Formula  Symmetry  Case  Functional  Remark  Atomic volume [Å^3/atom]  measured
CaAg  Cmcm  -  DFT-r2SCAN  -  26.9  volume = 27.05 Å³/atom (diffraction)
rhombohedral Bi2 Mg1 Ni2 Ti1  R3m, rhombohedral  +1% isotropic strain within the (0001) plane  DFT-PBEsol  -  19.0  -
PbBi2ZrO6  R32  at 6 GPa  DFT-PBE  -  15.8  -
rhombohedral As1 In7 P6  R3m, rhombohedral  -  PET-OMat-S (machine-learned potential)  -  26.9  -
monoclinic Al2 Ni1 Zn1  P2_1/m, monoclinic  +1% isotropic strain within the (010) plane  DFT-PBE  -  14.5  -
rhombohedral Al1 Ga1 S3  R32, rhombohedral  -  DFT-PBEsol  -  17.5  -
trigonal C1 Sn1  P3m1, trigonal  -  PET-MAD-S 1.6 (machine-learned potential)  -  16.1  -
orthorhombic Ge1 Nb1 O4  Cmmm, orthorhombic  -  DFT-PBE  -  10.9  -
tetragonal Co2 Pd1  P4/mmm, tetragonal  -  DFT-PBEsol  -  15.3  -
27R-SiC  R3m  +1.5% uniaxial strain along [1-100]  DFT-PBE  -  10.6  unstrained SiC (27-layer polytype, R3m): volume = 10.34 Å³/atom (diffraction)
rhombohedral Al1 O3 Y1  R-3c, rhombohedral  +2% isotropic strain within the (0001) plane  DFT-PBE  -  10.6  unstrained Al1 O3 Y1 (P63/mmc): volume = 12.34 Å³/atom (diffraction)
cubic Co2 Mo1  Fd-3m, cubic  -2.4% isotropic strain within the (001) plane  PET-OMat-S (machine-learned potential)  -  11.6  -
orthorhombic C1 Lu1 Re2 Si1  Cmcm, orthorhombic  -  SevenNet-l3i5 (machine-learned potential)  -  15.4  -
MnSi  Pm-3m  -  DFT (LDA)  -  10.4  MnSi (P213): volume = 11.82 Å³/atom (diffraction)
tetragonal Nb1 O8 Sc2 Ta1  I-4, tetragonal  -3% isotropic strain within the (001) plane  DFT-PBEsol  -  10.3  -
CrSe2  P63/mmc  +1% biaxial strain in the (0001) plane  r²SCAN+rVV10  -  19.3  -
tetragonal Hf1 O4 Ti1  I-4m2, tetragonal  at a pressure of 3 GPa  PET-OMAD-S (machine-learned potential)  -  12.4  -
rock-salt AgCl  -  +0.5% isotropic strain within the (001) plane  PET-MAD-S 1.6 (machine-learned potential)  -  21.5  unstrained AgCl (Fm-3m): volume = 21.33 Å³/atom (diffraction)
rhombohedral C1 Ge1 Si1 Sn1  R3m, rhombohedral  -  DFT-PBEsol  -  17.8  -
cubic NiO  -  +2.4% isotropic strain within the (001) plane  rigid-ion Morse (force field)  not the ground state  9.5  unstrained NiO (Fm-3m): volume = 9.11 Å³/atom (diffraction)
monoclinic In1 O7 Sc1 Si2  C2, monoclinic  -  DFT-PBE  -  12.1  -
cubic HfO2  Fm-3m  -  MS2  -  10.6  volume = 11.15 Å³/atom (diffraction)
orthorhombic Ga1 Se1 Te1 Tl1  Fmmm, orthorhombic  uniaxially strained by +1.6% along [100]  PET-OMAD-S (machine-learned potential)  -  27.8  -
hexagonal Ca1 Cd1 Ge1  P-62m, hexagonal  -  PET-OMat-S (machine-learned potential)  -  23.8  -
orthorhombic As1 Ga1 In2 Sb2  Imm2, orthorhombic  -  DFT-r2SCAN  -  30.7  -
orthorhombic Ga2 S1 Te1  Fmmm, orthorhombic  at a pressure of 1.5 GPa  DFT-r2SCAN  -  24.3  -
In3Ga3N4As2  P3m1  +1% biaxial strain in the (10-10) plane  PET-OMAD-S (machine-learned potential)  -  17.1  -
M'-YTaO4  -  at a pressure of 15 GPa  DFT-PBE  -  11.5  YTaO4 (P2/c) at ambient pressure: volume = 12.22 Å³/atom (diffraction)
orthorhombic Ga2 In2 Se1 Te3  Fmm2, orthorhombic  -  SevenNet-l3i5 (machine-learned potential)  -  30.7  -
hexagonal Al1 Ru1  P-6m2, hexagonal  -  DFT-PBE  -  14.1  Al1 Ru1 (Pm-3m): volume = 13.39 Å³/atom (diffraction)
cubic perovskite PbSnO3  Pm-3m, cubic  -  CHGNet 0.3.0 (machine-learned potential)  -  14.1  PbSnO3 (Fd-3m): volume = 15.39 Å³/atom (diffraction)
cubic GeTe  -  -  SevenNet-l3i5 (machine-learned potential)  -  27.2  volume = 27.16 Å³/atom (diffraction)